{"formula": "Al2Ni2Ti", "sg": "R3m", "xc": "MACE-MPA-0 (machine-learned potential)", "volume [Å³/atom]": 13.4}
{"formula": "HfGe", "sg": "Pnma", "xc": "HSE06", "volume [Å³/atom]": 18.2}
{"formula": "CuPdTe4", "sg": "P2/m", "xc": "HSEsol", "volume [Å³/atom]": 23.6}
{"formula": "Rh2MnYLa", "sg": "Pmmn", "case": "superlattice, 2/2 stacking", "xc": "PET-OMat-S (machine-learned potential)", "volume [Å³/atom]": 21.2}
{"formula": "AuPt3", "sg": "Pm-3m", "xc": "GGA-PBEsol", "volume [Å³/atom]": 15.5}
{"formula": "MoAl5", "sg": "P6322", "xc": "r²SCAN", "volume [Å³/atom]": 15.1, "lab value": "volume = 15.43 Å³/atom (diffraction)"}
{"formula": "BiIn4Au4Sb", "sg": "P-3m1", "case": "superlattice, 2/2 stacking", "xc": "GGA-PBEsol", "volume [Å³/atom]": 23.9}
{"formula": "LuLaO3", "sg": "P2/m", "case": "superlattice, 1/1 stacking", "xc": "MACE-MPA-0 (machine-learned potential)", "volume [Å³/atom]": 14.7}